Simulation summary

| crystal | space group | case | experiment | theory | result |
|---|---|---|---|---|---|
| rock-salt CdO | - | pressurized to 8 GPa | CdO (Fm-3m) at ambient pressure: volume = 12.94 Å³/atom (diffraction) | SCAN | volume 12 Å³ per atom |
| K2ClBr | R-3m | (0001)-plane biaxial strain: -0.5% | - | HSE06@PBE | theoretical band gap 5.7 eV |